Simulation summary

When Mo6Co7 (R-3m) is measured, the volume is 12.90 Å³/atom (diffraction). Within MACE-MPA-0 (machine-learned potential), Mo6Co7 (R-3m) is found to have a volume of 12.6 Å³/atom. Within DFT (r2SCAN), NbRh (P4/mmm) is found to have a density of states within about 0.2 eV of the Fermi level of 0.783 states/eV per atom, a mean Fermi velocity of 6.376 10⁵ m/s, a shear modulus (Hill average) of 81.76 GPa, a Young's modulus (Hill average) of 220.1 GPa, an elastic constant C11 of 380.9 GPa and an elastic constant C12 of 136.7 GPa. Within vdW-DF2, orthorhombic tantalum niobium nitride (TaNbN2) (Imm2) (-3% biaxial (001) strain at constant perpendicular cell length) is found to have an energy relative to the unstrained cell of 53.71 meV/atom and a mean in-plane stress, positive in tension of -26.53 GPa. Within DFT (LDA), tetragonal Pt4CoNi5 intermetallic (P4/mmm) is found to have an elastic constant C13 of 214.5 GPa, an elastic constant C33 of 306.0 GPa, an elastic constant C44 of 142.5 GPa, a largest spin moment on one atom of 1.769 μB, a magnetocrystalline anisotropy (positive for an easy axis) of 0.373 meV/atom and a magnetocrystalline anisotropy per volume (positive for an easy axis) of 4.949 MJ/m³. PtAg5 (C2/m) was studied in DFT-PBEsol, where its theoretical band gap equals 0.00 eV. IrCu (Pm-3m) was studied in optB86b-vdW, where its net magnetic moment equals 0.28 μB/atom. Within hybrid DFT (HSE06), LiICl2 (P63/mmc) is found to have a theoretical band gap of 2.10 eV. CoCu11 (C2/m) (+4.5% biaxial strain in the (010) plane) was studied in DFT-PBEsol, where its net magnetic moment equals 0.11 μB/atom. Within rev-vdW-DF2, tetragonal Si3GeO8 (I-42m) is found to have a volume of 11.0 Å³/atom. Within DFT-PBEsol, Li2SnF6 (P321) is found to have a lowest optical phonon at the zone centre (negative if imaginary) of 56.96 cm⁻¹, a mean electronic relative permittivity of 2.203, a long-wavelength refractive index (mean over directions) of 1.484 and a birefringence (extraordinary less ordinary index) of -0.023. C7H3F2N (P21/m) (at 2 GPa) was studied in GW (G0W0@PBE), where its theoretical smallest direct gap equals 5.614 eV. Within DFT-PBEsol, SmCuGe (Cmcm) is found to have a density of 7.913 g/cm³, a mean distance to the nearest neighbour of 2.659 Å, a lattice constant a of 4.205 Å, a lattice constant b of 7.305 Å, a lattice constant c of 7.830 Å and a mean distance from the Cu site to its 3 nearest neighbours of 2.431 Å.